DFT results

SrSn2Te3 in Immm was studied in HSEsol, where its theoretical bandgap equals 0.98 eV.
The (101̄0) facet of BaMgAu₂Zn₂ in P3̄m1 (slab thickness = 15.6 Å) was studied in HISS, where its theoretical bandgap equals 0.00 eV.
Within r²SCANh, SrCuO₄ in P1̄ is found to have a theoretical bandgap of 2.01 eV.
CaNiSb₂ in P4/nmm was studied in HISS, where its theoretical bandgap equals 0.00 eV.
Within HISS, ordered Hg₀.₂₅Zn₀.₇₅S₀.₂₅Te₀.₇₅ in Amm2 is found to have a theoretical bandgap of 1.29 eV.
Within DD-RSH-CAM, MgLa₂SiO₆ in I4/m is found to have a theoretical bandgap of 5.92 eV.
The (110) facet of Sc₅Ag₄In in P4/mmm (slab thickness = 4.8 Å) was studied in PBEsol, where its theoretical bandgap equals 0.00 eV.
Within HSE06, the (0001) facet of Ti₃Nb₂Al₂ in R3̄m (slab thickness = 20.0 Å) is found to have a theoretical bandgap of 0.00 eV.
Ba₄Sr₂Ca₃ in C2/m was studied in HSE06, where its theoretical bandgap equals 0.00 eV.
Within mTASK, the (100) facet of Zr₂AuAg in I4/mmm (slab thickness = 4.2 Å) is found to have a theoretical bandgap of 0.00 eV.
Within PBEsol+DMFT, ordered Hf₂.₅Zr₀.₅Co₂ in P4/mmm is found to have a theoretical bandgap of 0.00 eV.
RuIrCuAl in P4mm was studied in vdW-DF-cx, where its theoretical bandgap equals 0.00 eV.
The (010) facet of SrS₂ in C2/c (slab thickness = 6.7 Å) was studied in HSE06, where its theoretical bandgap equals 2.21 eV. Measurements on SrS2 (C2/c) find a band gap of 2.47 eV (nanostructure, diffuse reflectance).
The (101) facet of Mg₄HfAg₅ in P4/mmm (slab thickness = 12.5 Å) was studied in HSE06, where its theoretical bandgap equals 0.00 eV.
Sc4VFe3O12 in P-1 was studied in r²SCAN, where its theoretical bandgap equals 0.00 eV.
The (110) surface of Ti2TaBi in P4/mmm (12.3 Å film) was studied in PBEsol, where its theoretical bandgap equals 0.00 eV.
The (111) facet of Ni₆BSn₂ in Fm3̄m (slab thickness = 17.4 Å) was studied in HSE06, where its theoretical bandgap equals 0.00 eV.
Within r²SCAN+SOC, the (0001) facet of Sc₄Ir₃ in R3̄m (slab thickness = 21.9 Å) is found to have a theoretical bandgap of 0.00 eV.
Within PBE0-1/3, Y₃LaO₆ in R3̄ is found to have a theoretical bandgap of 6.56 eV.
Within HSE06, the (100) facet of CaZn₂AlSi in I4̄m2 (slab thickness = 10.0 Å) is found to have a theoretical bandgap of 0.00 eV.
Within r²SCAN, the (010) surface of HfRuSi in Pnma (4.0 Å film) is found to have a theoretical bandgap of 0.00 eV.
The (010) facet of Hg₃STe₂ in Imm2 (slab thickness = 20.1 Å) was studied in HSE06, where its theoretical bandgap equals 0.51 eV.
Within HISS, the (112̄0) facet of CoNiSn₄ in R3̄m (slab thickness = 8.7 Å) is found to have a theoretical bandgap of 0.00 eV.
Within EV93, the (010) surface of Ba2Cu2BiS5 in C2/m (6.0 Å film) is found to have a theoretical bandgap of 0.00 eV.
Within HSE06, a (100) slab of VTaC₂ (about 13 Å thick, with niobium in place of the outermost vanadium) is found to have a theoretical bandgap of 0.00 eV.
Within HSE06+D3, a 2D slab of ordered Hf₀.₅Zr₀.₅S₁.₅Se₀.₅ in C2/m (3-layer slab) is found to have a theoretical bandgap of 1.49 eV.
Cd₅ZnS₄Se₂ in Pmm2 was studied in PBEsol+D3(BJ), where its theoretical bandgap equals 0.74 eV.
A sheet of Sn2SSe3 in P-1 (2 layers) was studied in r²SCAN+D3(BJ), where its theoretical bandgap equals 0.99 eV.
A sheet of Ta2CrS6 in C2/m (1 layer) was studied in HSE06+D3(BJ), where its theoretical bandgap equals 0.00 eV.
The (100) facet of Fe₃Pt₄Ni₂ in C2/m (slab thickness = 7.8 Å) was studied in r²SCAN+rVV10, where its theoretical bandgap equals 0.00 eV.
The (112̄0) facet of Na₄HgP₂ in R3̄m (slab thickness = 5.0 Å) was studied in revTPSS, where its theoretical bandgap equals 0.98 eV.
A (010) slab of LaPTe (slab thickness of about 8 Å, indexed in the ordered cell, Te atoms nearest the surface replaced with Se) was studied in HSE06, where its theoretical bandgap equals 0.41 eV.